First-principles data

r²SCAN+rVV10 predicts that HfSTe [#166] (at 6 GPa) has a relative change in volume ΔV/V0 of -12.02 %.
B3LYP predicts that Sn₂TiO₄ (tin titanium oxide) [#135] has a computed min. direct gap of 2.657 eV. When Sn2TiO4 (P42/mbc) is measured, the band gap is 1.5 eV (powder, surface photovoltage spectroscopy).
PBEsol+D3 gives Cs₃AuGe₄ (cesium gold germanide) [#59] a computed min. direct gap of 0.999 eV.
DD-PBE0 predicts that Cl (chlorine) [#64] has a computed energy gap of 4.82 eV.
PET-OMat-S (machine-learned potential) predicts that ordered Sr₂InZn₃Sn₁.₅Ge₂.₅ [#42] (under biaxial strain of +1.5% in the (001) plane, other dimensions fixed) has an elastic strain energy of 3.154 meV per atom and an average of the two in-plane principal stresses (tension taken as positive) of 1.377 GPa.
rSCAN predicts that wurtzite cadmium sulfide [#186] has an electron band mass of 0.14 m0. Experiment gives CdS (P63mc) an electron mass of 0.21 m_e (average weighted mass).
r2SCAN predicts that Ta3W2Nb3 [Imm2] (on the lattice of Ta3W2Mo3) has a mean nearest-neighbor separation of 2.750 Å and a d_avg (Nb site to first-shell neighbours) of 2.861 Å.
r²SCAN+rVV10 gives NiCN₂ (nickel carbodiimide) [#194] (lattice parameters set to PbCN₂ values) a magnetic moment of 0.50 Bohr magnetons per atom.
mTASK predicts that high tridymite (silica) (shear strain of +2.25% between the [112̄0] and [0001] directions) has a computed min. direct gap of 9.077 eV. When unstrained SiO2 (P42/mnm) is measured, the optical gap is 8.75 eV (single crystal, 290 K, optical absorption threshold).
r2SCAN gives CrB-type scandium monosilicide (ε_biax = +3% in the (100) plane) a largest Sc–ligand distance in the first coordination shell of 2.975 Å and a strain component in the direction normal to (100) of -2.001 %.
LDA predicts that PdGeS₂Se [#12] (remark: doubtful: it includes the strain energy of another functional's geometry) has a ΔHf of -0.38 eV atom⁻¹.
PBEsol gives Zr3AlN [Cmcm] (+2% uniaxial strain along [010]) a mean density of states in a window of roughly ±0.2 eV centred on EF of 0.642 states/eV per atom, an elastic strain energy of 3.295 meV per atom and a uniaxial stress σ (positive in tension) of 3.017 GPa.
HSE06 gives MoIrCo intermetallic [#11] (remark: doubtful: it includes the strain energy of another functional's geometry) a ΔHf of 0.13 eV atom⁻¹.
HSE06 gives Co₂IrNi₃Ga₂ intermetallic [#115] a computed energy gap of 0.00 eV.
PBEsol predicts that Ag₂CuAlSe₄ (silver copper aluminum selenide) [#82] (+2.4% strain applied along the [001] axis) has a computed energy gap of 0.00 eV.
WC predicts that FeSi (iron monosilicide) [#194] (B4-type starting model) (remark: doubtful: it includes the strain energy of another functional's geometry) has a relative total energy (P213 phase taken as zero) of 829.5 meV per atom.
PET-OMat-S (machine-learned potential) gives CrPt4NiP [P4/mmm] a volume of 14.6 Å3/atom.
PBE0 predicts that AgHg₂InSe₄ (silver mercury indium selenide) [#5] (remark: doubtful: it includes the strain energy of another functional's geometry) has an E − E(I4̄2m ordering) of 3.549 meV per atom.
r2SCAN predicts that NiSiP₂ [#115] (ε_biax = -1% in the (001) plane) has a unit-cell parameter a of 3.437 Å, a lattice parameter c of 5.573 Å, a D_calc of 3.752 g/cm^3, a mean nearest-neighbor separation of 2.200 Å, a shortest Ni–neighbor distance in the first coordination shell of 2.188 Å and a largest Ni–ligand distance in the first coordination shell of 2.188 Å.
HSE06 gives Pd6Si [P4/mmm] (at 2 GPa) a volume of 14.9 Å3/atom.
PBEsol predicts that Co4RuAl3 [P4mm] has a volume of 12.0 Å3/atom.
BEEF-vdW gives Ga4Sb3N [Pm-3m] a lowest q = 0 optical phonon frequency ν_opt (minus sign if imaginary) of -258.0 1/cm.
PBEsol predicts that RuRhCo₆ intermetallic [#25] (under biaxial strain of +2% in the (001) plane, other dimensions fixed) has a mean nearest-neighbor separation of 2.485 Å, a shortest Rh–neighbor distance in the first coordination shell of 2.557 Å and a largest Rh–ligand distance in the first coordination shell of 2.601 Å.
r2SCAN gives PdPb3P4 [I-42m] a D_calc of 6.628 g/cm^3, a mean nearest-neighbor separation of 2.462 Å, a unit-cell parameter a of 5.970 Å, a lattice parameter c of 11.98 Å and an avg. NN distance at the Pb site (4 neighbors) of 2.686 Å.
PET-OMat-S (machine-learned potential) predicts that CoNi4Si10 [C2/m] (-2% uniaxial strain along [001]) has an elastic strain energy of 2.652 meV per atom and a uniaxial stress σ (positive in tension) of -3.245 GPa.
PBEsol gives In₄AlN₃As₂ [#8] (-1% strain applied along the [010] axis) a computed energy gap of 0.00 eV.
PET-MAD-S 1.6 (machine-learned potential) predicts that NbVSe5 [P4/nmm] has a lowest q = 0 optical phonon frequency ν_opt (minus sign if imaginary) of -37.87 1/cm.
r2SCAN predicts that zinc-blende Si₀.₅Ge₀.₅ (+1% strain applied along the [001] axis) has an electron band mass of 0.27 m0.
MS-PBEl gives ζ′-Au₅Sn (shear strain of +3% between the [0001] and [11̄00] directions) (remark: doubtful) an elastic strain energy of 1.809 meV per atom.
PBEsol+SOC predicts that Co₆SiSb [#123] has a magnetic moment of 0.19 Bohr magnetons per atom.
LDA gives CsRbPdGe₂ (cesium rubidium palladium germanide) [#187] a K0 of 21 GPa.
PBEsol predicts that La₂MnCo₃P₄ (lanthanum manganese cobalt phosphide) [#115] has a D_calc of 7.201 g/cm^3, a mean nearest-neighbor separation of 2.411 Å, a unit-cell parameter a of 3.975 Å, a lattice parameter c of 9.243 Å and a d_avg (Co site to first-shell neighbours) of 2.284 Å.